Compound & Space group & System & Theory & Remark & Highest optical phonon frequency at Γ [cm-1] & lab value \\
\hline
trigonal InGaP2 & P3m1 & - & PBEsol & without LO-TO splitting & 353 & InGaP2 (alloy, F-43m): highest zone-centre phonon = 372 cm⁻¹ (infrared transmission) \\
γ-MoC & - & - & PET-MAD-S 1.6 (machine-learned potential) & without LO-TO splitting & 538 & - \\
quartz (SiO2) & P3_221 & under biaxial strain of -1% in the (0001) plane & non-SCC DFTB (tight binding) & without LO-TO splitting & 1174 & unstrained SiO2 (P3221): highest zone-centre phonon = 1157 cm⁻¹ (1.5 K, infrared reflectivity fit) \\
orthorhombic Sn2GeSiSe8 & Cmm2 & - & MACE-MPA-0 (machine-learned potential) & without LO-TO splitting & 257 & - \\
SnSi5C4Ge2 & P3m1 & - & SevenNet-0 (machine-learned potential) & without LO-TO splitting & 845 & - \\
tetragonal CsRb & P4/mmm & under biaxial strain of -3.6% in the (001) plane & PBE & without LO-TO splitting & 44 & - \\
rhombohedral Ga2S3 & R-3c & +3.6% biaxial (0001) strain at constant perpendicular cell length & PBE & without LO-TO splitting & 304 & unstrained Ga2S3 (Cc): highest zone-centre phonon = 411 cm⁻¹ (powder, infrared spectroscopy) \\
Ti2MnOs & Fm-3m & at 3 GPa & SevenNet-0 (machine-learned potential) & without LO-TO splitting & 246 & - \\
monoclinic MgTiTa2O8 & P2 & - & PBEsol & without LO-TO splitting & 838 & - \\
tetragonal InGaPAs & P-4m2 & - & LDA & without LO-TO splitting & 349 & - \\
D022 TaAl3 & - & uniaxial strain ∥ [110]: +2% & EAM (force field) & without LO-TO splitting & 275 & - \\
tetragonal Pb4SSe3 & P4/mmm & uniaxial strain ∥ [001]: -4.5% & r²SCAN & without LO-TO splitting & 221 & - \\
rhombohedral Rb2MgC2O6 & R-3m & - & MACE-MPA-0 (machine-learned potential) & without LO-TO splitting & 1354 & - \\
rhombohedral Y2ScInN4 & R3m & - & PET-OMat-S (machine-learned potential) & without LO-TO splitting & 578 & - \\
LuGa2AlO6 & Cm & - & SevenNet-l3i5 (machine-learned potential) & without LO-TO splitting & 768 & - \\
hexagonal SiSn & P6_3mc & - & CHGNet 0.3.0 (machine-learned potential) & without LO-TO splitting & 299 & - \\
δ′-NbN & P63/mmc & - & PBE & without LO-TO splitting & 639 & - \\
half-Heusler HfNiSn & - & - & PET-OMat-S+D3(BJ) (machine-learned potential) & without LO-TO splitting & 231 & - \\
orthorhombic SrPbTi2O6 & Amm2 & - & MACE-MPA-0 (machine-learned potential) & without LO-TO splitting & 709 & - \\
pyrite-type MgTe2 & Pa-3 & under biaxial strain of +0.75% in the (111) plane & PET-OMat-S+D3(BJ) (machine-learned potential) & without LO-TO splitting & 230 & - \\
orthorhombic AlPS4 & I222 & - & LDA & doubtful: it relaxed to a cell whose proportions differ from the given one's by over 8%; without LO-TO splitting & 582 & - \\
InAl3N4 & P3m1 & -1.5% biaxial strain in the (0001) plane, other dimensions held & PBEsol & without LO-TO splitting & 833 & - \\
tetragonal Na2Zn2CS & P4mm & - & SevenNet-l3i5 (machine-learned potential) & without LO-TO splitting & 514 & - \\
hcp Fe & P63/mmc & - & BLYP & doubtful; without LO-TO splitting & 366 & - \\
trigonal Te & P3_221 & - & r2SCAN+rVV10 & without LO-TO splitting & 137 & highest zone-centre phonon = 141.2 cm⁻¹ (powder, Raman) \\
monoclinic HfVSi8C10 & Cm & - & PET-OMat-S (machine-learned potential) & without LO-TO splitting & 837 & - \\
cubic BaO & Fm-3m & lattice parameters set to SrO values & PBEsol & without LO-TO splitting & 186 & unstrained BaO (rocksalt, Fm-3m): zone-centre TO phonon = 155 cm⁻¹ \\
monoclinic In2FeAlO6 & C2/m & - & SevenNet-0 (machine-learned potential) & without LO-TO splitting & 669 & - \\
tetragonal SrHfO3 & P4/mbm & under biaxial strain of -4.5% in the (110) plane & PET-OMAD-S (machine-learned potential) & without LO-TO splitting & 864 & - \\
monoclinic SnHfS2Se2 & P2/m & - & rev-vdW-DF2 & without LO-TO splitting & 292 & - \\
orthorhombic Ba2OBr2 & Ibam & lattice parameters set to Ba2OI2 values & MACE-MPA-0 (machine-learned potential) & without LO-TO splitting & 373 & - \\
zinc-blende SiGe & F-43m & +1.5% biaxial strain in the (001) plane, other dimensions held & PBE & without LO-TO splitting & 389 & Si0.5Ge0.5 (diamond-type random alloy, Fd-3m): highest zone-centre phonon = 490 cm⁻¹ (film, 300 K, Raman scattering) \\